Formula & Space group & Case & Functional & Remark & Result & measured \\
\hline
FeCoPtNi & Pmmm & +0.8% uniaxial strain along [001] & PBEsol & doubtful & mean carrier speed at the Fermi energy 3.415 10⁵ m/s; σ (uniaxial, tension positive) 1.879 GPa & - \\
Al & - & - & PBE+D3 & doubtful & mean carrier speed at the Fermi energy 14.48 10⁵ m/s & - \\
TiMoN2 & P-3m1 & +1.5% biaxial strain in the (0001) plane & r2SCAN & - & mean carrier speed at the Fermi energy 3.371 10⁵ m/s; strain energy 8.033 meV/atom; average in-plane normal stress (+ tensile, − compressive) 8.907 GPa & - \\
Pb2CGe & R3m & - & revPBE & doubtful & mean carrier speed at the Fermi energy 6.845 10⁵ m/s & - \\
PtHg$_{2}$ & #123 & ε_[110] = +3%, uniaxial & vdW-DF2 & doubtful & mean carrier speed at the Fermi energy 9.948 10⁵ m/s & - \\
TiGe & #194 & - & r2SCAN & - & mean carrier speed at the Fermi energy 3.345 10⁵ m/s & - \\
CoNiPBr & #156 & - & revPBE & - & mean carrier speed at the Fermi energy 2.560 10⁵ m/s; largest single-site spin moment (m$_{max}$) 1.959 μ_B & - \\
FeO & Fm-3m & - & LDA & - & mean carrier speed at the Fermi energy 3.094 10⁵ m/s; largest single-site spin moment (m$_{max}$) 3.358 μ_B & ordered moment = 4.03 μB (for Fe, for the composition Fe₀.₉₉O, at 8 K, by neutron diffraction, on a powder) \\
Heusler MnCo$_{2}$Sb & #225 & - & revPBE & - & mean carrier speed at the Fermi energy 5.008 10⁵ m/s; largest single-site spin moment (m$_{max}$) 3.384 μ_B & - \\
Cr3Ge & Pm-3m & -2.25% biaxial strain in the (111) plane & PBEsol+SOC & - & mean carrier speed at the Fermi energy 2.325 10⁵ m/s & - \\
FePdPt$_{2}$ & #123 & using the FePdNi$_{2}$ cell parameters & PBEsol & doubtful & mean carrier speed at the Fermi energy 3.157 10⁵ m/s & - \\
L12 Ni$_{3}$Ge & - & - & r2SCAN & - & mean carrier speed at the Fermi energy 1.664 10⁵ m/s & - \\
AgSn & Pm-3m & - & PBEsol & doubtful & mean carrier speed at the Fermi energy 12.13 10⁵ m/s & - \\
Mn$_{2}$FeCo & #47 & - & LDA & - & mean carrier speed at the Fermi energy 2.207 10⁵ m/s; spin polarization near E$_{F}$ 24.93 %; polycrystalline shear modulus in the Voigt-Reuss-Hill approximation 97.02 GPa; Young's modulus E in the Hill approximation 258.3 GPa; largest single-site spin moment (m$_{max}$) 2.170 μ_B & - \\
ZrN & #194 & (0001)-plane biaxial strain: -3% & PBE & doubtful & mean carrier speed at the Fermi energy 4.900 10⁵ m/s & - \\
hexagonal close-packed Ag & - & - & revPBE+D3(BJ) & doubtful & mean carrier speed at the Fermi energy 13.19 10⁵ m/s & - \\
CsCl-type LiAg & Pm-3m & - & PBE & doubtful & mean carrier speed at the Fermi energy 9.947 10⁵ m/s & - \\
Heusler TiCo$_{2}$Sn & - & - & LDA & - & mean carrier speed at the Fermi energy 2.007 10⁵ m/s; largest single-site spin moment (m$_{max}$) 0.861 μ_B & ordered moment = 1.03 μB (for Co, Moment per Co) \\
SiPb & #194 & - & r2SCAN & doubtful & mean carrier speed at the Fermi energy 10.27 10⁵ m/s & - \\
MnPt3 & Pm-3m & on the lattice of MnCo3 & r2SCAN+rVV10 & doubtful & mean carrier speed at the Fermi energy 5.526 10⁵ m/s & - \\
NiAl$_{2}$ & #164 & (0001)-plane biaxial strain: +1.5% & LDA & doubtful & mean carrier speed at the Fermi energy 5.784 10⁵ m/s & - \\
ZrBr & #166 & (0001)-plane biaxial strain: +2.4% & vdW-DF-cx & - & mean carrier speed at the Fermi energy 1.599 10⁵ m/s; strain energy 12.57 meV/atom; average in-plane normal stress (+ tensile, − compressive) 3.347 GPa & - \\
TiTaRu2 & Fm-3m & - & PBEsol & - & mean carrier speed at the Fermi energy 3.574 10⁵ m/s & - \\
B1 AgF & - & - & PBE+D3 & - & mean carrier speed at the Fermi energy 2.018 10⁵ m/s; elastic constant C$_{11}$ 70.64 GPa; elastic constant C$_{12}$ 57.10 GPa; elastic constant C$_{44}$ 0.11 GPa & - \\